First-principles data

ScAgGa (Immm), (100) surface, 8.9 Å film by HISS => computed band gap 0.00 eV
BaMgBiH (P3m1), (11-20) surface, 7.2 Å film by MS-PBEl => computed band gap 1.53 eV
ZrCo2P2, (100) film, about 7 Å thick (on the ordered crystal's own axes) by HSE12 => computed band gap 0.00 eV
CaCo2Si2, (100) film, about 10 Å thick, with Pd for the outermost Co by HISS => computed band gap 0.00 eV
Co₂Si (Pnma, #62) by HSE => computed band gap 0.00 eV; vs experiment: band gap 0 eV (metallic, no gap)
UCu2As2 (P-3m1), (11-20) surface, 4.0 Å film by r²SCAN => computed band gap 0.00 eV
LaCaSi₂ (Cmcm, #63), (001) slab, 6.6 Å film by HSE => computed band gap 0.00 eV
GeP (R3̄m, #166), nanosheet, 3 layers by MS1 => computed band gap 0.60 eV; vs experiment: bulk GeP (C2/m): band gap 0.9 eV
AlAu₆Pd₂, (100) thin film, about 14 Å thick (on the ordered crystal's own axes), with Pt for the outermost Au by HSE => computed band gap 0.00 eV
VRb₂Se₅ (C2, #5) by HISS (remark: not the ground state) => computed band gap 1.22 eV
ZrTe (P4/nmm, #129), nanosheet, 3 layers by HSE06+D3(BJ) => computed band gap 0.00 eV
V11Pt (Immm), (001) surface, 12.4 Å film by r²SCAN => computed band gap 0.00 eV